| crystal | space group | case | observed | functional | calculated minimum vertical band gap [eV] |
|---|---|---|---|---|---|
| Ba4AgAuO6 | Cmcm | at 10 GPa | - | DFT-r2SCAN | 2.116 |
| HgSb2SeSCl2 | Cm | - | - | DFT-HSE06 | 1.927 |
| CH6BF4N3 | R3m | - | optical gap 6.42 eV (UV transmission cut-off edge) | HSE06+D3 | 7.482 |
| trigonal Mg3 Pb3 S1 Se5 | P3m1 | strained +3% in shear between [0001] and [1$\bar{1}$00] | - | PBEsol+D3 | 0.961 |
| hexagonal lanthanum oxysulfide | - | -1% [1$\bar{1}$00] uniaxial strain | - | DFT (LDA) | 3.317 |
| rhombohedral Al1 Co1 La2 O6 | R$\bar{3}$ | - | - | TASK | 1.648 |
| triclinic C$_8$H$_5$ClN$_4$ | P$\bar{1}$ | P = 3 GPa | - | DFT (LDA) | 2.331 |
| Mo4Te7Se | Cm | -2.4% biaxial strain in the (100) plane | - | HSE06@PBE | 1.195 |